hybrid DFT (HSE06) run on RbAlSbH in R3m, neutral H vacancy, 32-atom cell finished: theoretical widest DOS gap near the Fermi level E_F = 0.774 eV, theoretical E_gap (HOMO-LUMO) = 0.774 eV, M_tot per cell = 1 Bohr magnetons, largest on-site spin moment = 0.206 Bohr magnetons
DD-r²SCANH run on Rb2NaP in P63/mmc, neutral P vacancy, 32-atom cell (remark: doubtful) finished: theoretical widest DOS gap near the Fermi level E_F = 0.532 eV, theoretical E_gap (HOMO-LUMO) = 0.000 eV, M_tot per cell = 0.500 Bohr magnetons, largest on-site spin moment = 0.009 Bohr magnetons
DSH run on ScBiO3 in P-1, neutral Sc-on-Bi antisite, 30-atom cell (remark: doubtful: the cells may differ in a second way, such as a distortion that only some of them made, so their differences needn't come from the stated change) finished: theoretical widest DOS gap near the Fermi level E_F = 4.061 eV, theoretical E_gap (HOMO-LUMO) = 4.061 eV
DD-r²SCANH run on SiO₂ in P1 finished: theoretical widest DOS gap near the Fermi level E_F = 11.07 eV, theoretical E_gap (HOMO-LUMO) = 11.07 eV; vs experimental value: SiO2 (hexagonal, P3121): band gap = 8.9 eV (direct)
DFT (LDA) run on orthorhombic SiS₂ finished: theoretical widest DOS gap near the Fermi level E_F = 2.724 eV, theoretical E_gap (HOMO-LUMO) = 2.724 eV
hybrid DFT (HSE06) run on NaTlS3 in Cm, neutral Tl vacancy, 30-atom cell finished: theoretical widest DOS gap near the Fermi level E_F = 1.824 eV, theoretical E_gap (HOMO-LUMO) = 0.000 eV
DD-RSH-CAM run on In₂Si₂O₇ in C2/m finished: theoretical widest DOS gap near the Fermi level E_F = 6.678 eV, theoretical E_gap (HOMO-LUMO) = 6.678 eV
hybrid DFT (HSE06) run on Sc₃In₃Ga₂N₈ in C2/m, neutral N vacancy (site 1 of 5), 48-atom cell finished: theoretical widest DOS gap near the Fermi level E_F = 1.690 eV, theoretical E_gap (HOMO-LUMO) = 0.000 eV
hybrid DFT (HSE06) run on Bi₃AsS₆ in Cmc2₁ finished: theoretical widest DOS gap near the Fermi level E_F = 2.021 eV, theoretical E_gap (HOMO-LUMO) = 2.021 eV
HISS run on Ag₃AsSe₄ in Pmn2₁ (remark: doubtful) finished: theoretical widest DOS gap near the Fermi level E_F = 1.286 eV
hybrid DFT (HSE06) run on Ca₃SiO in Imma, S atom occupying an O lattice site, 8.33% S finished: theoretical widest DOS gap near the Fermi level E_F = 0.734 eV, theoretical E_gap (HOMO-LUMO) = 0.734 eV; vs experimental value: undoped Ca3SiO (Imma): band gap = 0.87 eV (powder, diffuse reflectance)
DFT (r2SCAN) run on Al6P5As in C222 finished: theoretical widest DOS gap near the Fermi level E_F = 1.805 eV, theoretical E_gap (HOMO-LUMO) = 1.805 eV